## TlLiO₂ [I4₁/amd]
r2SCAN results
phonon free energy Fph(298 K): -3 meV per atom

## barium orthogermanate (Ba₂GeO₄) [P2₁/c], Sb-on-Ge substitution (Sb_Ge), at the chemical potential limit most favorable to the defect
r2SCAN with HSE06 band edges results
midgap formation energy: 0.80 eV

## SrSn₂As₂(0001) (R3̄m) on top of ZrTe(101̄1) (P6̄m2)
r2SCAN+rVV10 results
ideal work of separation (W_sep): 0.73 J/m²
Φ(SrSn₂As₂) − Φ(ZrTe): 0.08 eV

## BiSr₄NTe [I4mm]
r2SCAN with spin–orbit coupling results
remark: The undoped crystal's own electrons and holes change the coefficient by 10 μV/K or more up to 10¹⁸ per cm³ at 900 K, and the second set's often at heavier doping and lower temperature too. Those values hang on the gap, and on giving electrons and holes the same relaxation time. r2SCAN usually makes a gap too narrow. HSE06 gives these bands a gap of 0.94 eV
undoped thermopower at 600 K with ∇T along c: 9 μV/K

## MoZrCeO₆ [P4₂nm]
r2SCAN with spin–orbit coupling results
magnetocrystalline anisotropy constant: 0.45 MJ/m³
magnetocrystalline anisotropy energy: 0.34 meV per magnetic atom

## Mg₂CaSr₂ [P2₁/m]
r2SCAN results
N_4d(EF) of Sr in states/(eV·Sr atom): 0.86
N_3d(EF) of Ca in states/(eV·Ca atom): 0.67

## Au₃Cs₃As₂ [R3̄m]
r2SCAN+rVV10 results
electric field gradient Vzz at Au: -51.6 ×10²¹ V/m²
gold electric field gradient (EFG) asymmetry parameter: 0.12
Au quadrupolar coupling constant CQ (absolute value): 682 MHz
highest nuclear quadrupole resonance frequency of gold: 342 MHz

## Zn₂Si₂As₃P [C2]
r2SCAN results
rms vibrational amplitude of zinc along a single axis at T = 0 K: 0.046 Å
rms vibrational amplitude of silicon along a single axis at T = 0 K: 0.048 Å
rms vibrational amplitude of arsenic along a single axis at T = 0 K: 0.040 Å
rms vibrational amplitude of phosphorus along a single axis at T = 0 K: 0.047 Å

## chalcopyrite CdSiAs2 [I-42d], P on Si's site
HSE06 results
remark: further charges may be stable
(+/-) level relative to the valence band maximum: 1.24 eV
(+/-) level's depth below the conduction band minimum: 0.19 eV

## Y2PdAu [P21/m], 197Au Mössbauer spectrum
r2SCAN results
Au Mössbauer ΔEQ: -1.93 mm/s
electric field gradient Vzz at Au: -16.8 ×10²¹ V/m²
gold electric field gradient (EFG) asymmetry parameter: 0.73

## Ti₂O₉P₂ [P1̄], Ga-on-Ti substitution (Ga_Ti), Wyckoff 2i, at 0.14 0.38 0.31 in direct coordinates
HSE06 results
remark: further charges may be stable
(+/0) level relative to the valence band maximum: 0.46 eV
(+/0) level's depth below the conduction band minimum: 4.33 eV

## sulvanite copper niobium sulfide [P4̄3m], structure from r2SCAN relaxation
G₀W₀@PBE results
calculated min. direct gap: 3.23 eV

## Ga₃PdEu [Cmcm]
r2SCAN+U results
TN: 31 K
mean-field ordering temperature: 36 K
energy span of the magnon dispersion: 3.1 meV
max. magnon speed: 1.9 km/s
slowest spin-wave velocity vsw: 1.6 km/s
measured: Néel temperature 23 K (by magnetic susceptibility)

## Os₂DySi₂ [I4/mmm], recoil-free γ-ray resonance absorption by osmium-189
r2SCAN results
Os quadrupole interaction eQV_zz: 12.75 mm/s
electric field gradient Vzz at Os: 17.9 ×10²¹ V/m²
osmium electric field gradient (EFG) asymmetry parameter: 0.00

## Ba3Rh2Au2 [C2/m]
r2SCAN results
energy above hull (E_hull): 13 meV per atom

## IrRhLa₂Ge₂ [Pmc2₁], recoil-free γ-ray resonance absorption by iridium-193
r2SCAN results
Ir Mössbauer ΔEQ: 3.96 mm/s
electric field gradient Vzz at Ir: 25.6 ×10²¹ V/m²
iridium electric field gradient (EFG) asymmetry parameter: 0.09